First-principles data

## BaSe₃ (space group Pc, monoclinic)
DFT (r2SCAN) results
remark: doubtful: it relaxed to a cell whose proportions differ from the given one's by over 8%
aggregate shear-wave velocity VS: 1.181 km s⁻¹
θD from the mean sound velocity: 124.3 K

## WV₃C₄ (space group Pmm2, orthorhombic)
DFT (r2SCAN) results
remark: doubtful
total EPC strength λ: 1.594
electron mean free path at 300 K: 0.969 nm

## TiMoPtAl₃ (space group Amm2, orthorhombic)
DFT (PBEsol) results
heat of formation: -0.6 eV atom⁻¹

## SnGeC (space group P3m1, trigonal)
rVV10 results
density of electronic states g(E) within roughly 0.4 eV on either side of the Fermi level: 0.363 states/eV per atom

## ScInY2N4 (space group Cm)
DFT (PBEsol) results
aggregate shear-wave velocity VS: 4.073 km s⁻¹
θD from the mean sound velocity: 571.1 K

## SrMg2Ti2O7 (space group Imm2), at 4 GPa
DFT (r2SCAN) results
calculated Eg^dir: 3.286 eV

## MgHg₂BeTe₄ (space group P4̄m2, tetragonal)
DFT (PBEsol) results
mh* (harmonic average over directions): 0.146 m_e
Hill-averaged shear modulus GH: 15.72 GPa
isotropic Young's modulus in the Voigt–Reuss–Hill (VRH) scheme: 42.15 GPa
elastic constant C11: 68.73 GPa
elastic constant C12: 24.83 GPa

## CaTi₂Pt₃ (space group P4/mmm, tetragonal)
DFT (LDA) results
remark: doubtful: it includes the strain energy of another functional's geometry
heat of formation: -0.9 eV atom⁻¹

## P₂Se₃ (space group P3̄m1, trigonal)
RPA@r²SCAN results
heat of formation: 0.1 eV atom⁻¹

## ZrGe (space group Cmcm, orthorhombic), (001) in-plane biaxial strain of +1.5%
DFT (r2SCAN) results
density of electronic states g(E) within roughly 0.2 eV on either side of the Fermi level: 0.337 states/eV per atom
mean Fermi speed: 4.406 10⁵ m/s
strain energy Es: 5.970 meV atom⁻¹
average of the two in-plane principal stresses (tension taken as positive): 3.341 GPa

## Ga₂S₂Te (space group I4₁md, tetragonal), -3% strain applied along the [100] axis
DFT (r2SCAN) results
lowest optical-branch frequency at the BZ center (negative for an imaginary mode): 54.83 1/cm
direction-averaged optical dielectric constant: 5.932
long-wavelength refractive index n∞ averaged over polarisation directions: 2.436

## Ta₂Ti₂GeSi (space group P4mm, tetragonal), using the Ta₂V₂GeSi cell parameters
DFT (PBEsol) results
basal-plane ρe-ph at 300 K: 13.63 μΩ-cm
c-axis resistivity due to electron-phonon scattering at 300 K: 35.42 μΩ-cm
total EPC strength λ: 0.283
electron mean free path at 300 K: 7.489 nm

## rock-salt TiC (space group Fm-3m)
DFT (LDA) results
volume: 10 Å³ per atom
expt.: volume = 10.13 Å³/atom (diffraction)

## Ca₃PI₃ (space group Pm, monoclinic), using the Cd₃PI₃ cell parameters
hybrid DFT (HSE06) results
calculated Eg^dir: 1.838 eV

## TiNbAu (space group P4/nmm), +0.8% uniaxial strain along [100]
MACE-MPA-0 (machine-learned potential) results
strain energy Es: 0.396 meV atom⁻¹
σ (uniaxial, tension positive): 0.902 GPa

## MgNi₃S₄ (space group P4̄3m, cubic)
optB88-vdW+SOC results
density of electronic states g(E) within roughly 0.2 eV on either side of the Fermi level: 0.841 states/eV per atom